Calculated properties

| formula | space group | case | measured | theory | remark | result |
|---|---|---|---|---|---|---|
| NiCo2HfO6 | R3 | +2.4% (0001) biaxial strain, out-of-plane dimension fixed | - | HISS | - | calculated band gap E_g 3.6 eV |
| YInCl6 | C2/c | - | - | HSE06+BSE | - | electron–hole binding energy of the lowest direct excitonic state 1.172 eV; first bright exciton energy E_X 4.235 eV; E_onset (α = 10 μm⁻¹) 4.175 eV; reflectivity R(λ = 589 nm) 10.01 %; refractive index at a wavelength of 589 nm 1.926 |
| Ti3Ni4Ge4 | Immm | pressurized to 3 GPa | - | r²SCAN | - | longest Ni–X distance (X = first-shell neighbor) 2.758 Å; relative volume variation -1.690 % |
| CdGeAs2 | I-42d | cell parameters taken from CdGeP2 | unstrained CdGeAs2 (I-42d): bulk modulus 70 GPa | r²SCAN | - | B_0 104 GPa |
| WSnO4 | Pnna | - | volume 13.65 Å³/atom (diffraction) | PBEsol | - | volume 14 Å³/atom |
| Cd2Hg2SeTe3 | Cm | - | - | TM | doubtful: it includes the strain energy of another functional's geometry | energy per atom referenced to the Amm2 atomic arrangement -0.520 meV/atom |
| TiPt2Al4 | R-3m | -1.5% (11-20) biaxial strain | - | SevenNet-l3i5 (machine-learned potential) | - | elastic strain energy 4.452 meV/atom; mean biaxial stress (tension positive) -3.077 GPa |
| Cd2Y3 | P4/mmm | pressurized to 6 GPa | - | HSE06 | - | calculated band gap E_g 0.0 eV |
| SrCl2 | R-3m | - | SrCl2 (fluorite, Fm-3m): Poisson's ratio 0.327 (298 K, Hill average of single-crystal constants, Brillouin scattering elastic constants) | PET-OMat-S+D3(BJ) (machine-learned potential) | - | second-order elastic constant C44 21.48 GPa; Poisson's ratio ν_H in the Hill approximation 0.219 |
| Zr4B2SbS | P-6m2 | - | - | r²SCAN | - | near-Fermi-level density of states (DOS, window half-width ≈ 0.2 eV) 0.404 states/eV per atom |
| Zn4MnSe4Te | I-4 | - | - | r2SCAN+rVV10 | - | net magnetization 0.5 μ_B/atom |
| Ca2MnI6 | P-31m | at 2 GPa | - | HSE06 | - | highest spin magnetic moment among all atomic sites 4.616 μB |
| CsCl-type AgLi | Pm-3m | cell parameters taken from AgZn | - | PBEsol | - | mean distance to the closest neighbouring atom 2.698 Å; mean Li-site bond distance (CN = 8) 2.698 Å |
| Mg2Zn3O5 | Imm2 | - | - | MACE-MPA-0 (machine-learned potential) | - | heat of formation -2.0 eV per atom |
| CaYFe2O5 | P4/mmm | cell parameters taken from BaYFe2O5 | - | HSE06 | - | calculated band gap E_g 0.0 eV |
| Ca2LiGa3Al4 | P-4m2 | - | - | PBEsol | - | lowest ω_opt(Γ) (< 0 if imaginary) 69.27 cm-1 |
| Sn3Se2Te | P2/m | - | - | PET-OMAD-S (machine-learned potential) | - | shear modulus (VRH average) 21.94 GPa; E_VRH 57.39 GPa; Poisson's ratio ν_H in the Hill approximation 0.308; polycrystalline longitudinal sound velocity 3.528 km/s; polycrystalline transverse sound velocity 1.858 km/s; θ_D from the mean sound velocity 203.8 K |
| BiInSb2Te6 | C2 | ordered, space group C2, 58% unlike pairs | - | TM | - | calculated band gap E_g 0.0 eV |
| LuAsSb | P4/nmm | on the lattice of CeAsSb | - | PBEsol | doubtful | near-Fermi-level density of states (DOS, window half-width ≈ 0.2 eV) 0.646 states/eV per atom |
| Cs2CdClI3 | Immm | - | - | r²SCAN | doubtful | reciprocal of the direction-averaged inverse hole effective mass 2.235 m_0 |
| Ba2SbBr | R-3m | - | - | PBEsol | - | average electron effective mass 0.38 m_0 |
| CsBrF2 | R-3m | - | - | LDA | - | calculated band gap E_g 3.0 eV |
| CdLa2MnO6 | R-3 | cell parameters taken from MgLa2MnO6 | - | HSE06 | - | highest spin magnetic moment among all atomic sites 2.631 μB |
| Mg3Sn2ZnO6 | P4mm | pressurized to 4.5 GPa | - | HSE06+D3 | - | a 3.829 Å; unit-cell parameter c 11.46 Å; calculated density 4.661 g/cm³; mean distance to the closest neighbouring atom 2.006 Å; shortest bond length from O to its first coordination sphere 1.919 Å; longest O–X distance (X = first-shell neighbor) 2.185 Å |